Computed values

When defect chalcopyrite MgGa2Se4 is calculated with r²SCAN, the volume is 25.6 Å^3/atom.
When Cs4Au2O in I-42m is calculated with HSE, the calculated bandgap energy is 1.55 eV.
When KGdTe2 in R-3m is calculated with GGA-PBE, the formation energy is -1.42 eV atom⁻¹.
When Ba2NiO3 in Cmcm is calculated with PBE+U, the net magnetic moment μ is 0.00 μ_B/atom.
When SmTlPb2 in P4/mmm is calculated with r²SCAN (remark: 4f levels left out), the calculated bandgap energy is 0.00 eV.
When VTcCl6 in P-31m is calculated with r²SCAN+U, the calculated smallest direct band-gap energy E_g,dir is 0.52 eV.
We ran HSE on Rb2AgBiCl6 in Fm-3m and found that its calculated smallest direct band-gap energy E_g,dir is 3.83 eV.
When Lu2MnCo3 in R-3m is calculated with r²SCAN, the crystallographic density D_x is 10.43 g cm⁻³, the cohesive energy E_c is 4.55 eV atom⁻¹ and the density of states at the Fermi energy is 0.59 per eV per atom.
When K2Ta3Se9 in Cm (no spin) is calculated with r²SCAN, the crystallographic density D_x is 5.15 g cm⁻³, the cohesive energy E_c is 4.39 eV atom⁻¹ and the density of states at the Fermi energy is 0.181 per eV per atom.
When Ag2CdO2 in P41212 is calculated with HSE, the volume is 16.7 Å^3/atom.
When TlCo3O6 in C2/m is calculated with r²SCAN+U, the crystallographic density D_x is 7.16 g cm⁻³ and the energy above the convex hull of competing phases is 44 meV per atom.
When cubic perovskite SrNiO3 is calculated with r²SCAN+U, the formation energy is -1.72 eV atom⁻¹.
When MnCoIrSi in R-3m is calculated with r²SCAN, the net magnetic moment μ is 1.25 μ_B/atom.
When NaMgAs in P4/nmm is calculated with r²SCAN+rVV10, the volume is 22.6 Å^3/atom. As measured, NaMgAs (P4/nmm) has a volume of 23.18 Å³/atom (diffraction).
We ran r²SCAN on CsOsWO6 in Imma and found that its maximum on-site magnetic moment is 1.13 μ_B, its spontaneous magnetization is 0.00 T and its energy of the lowest non-ferromagnetic order relative to the ferromagnetic state is -119 meV per magnetic atom.
We ran r²SCAN on VNiB in Pnma and found that its G is 179.1 GPa and its modulus of elasticity is 443 GPa.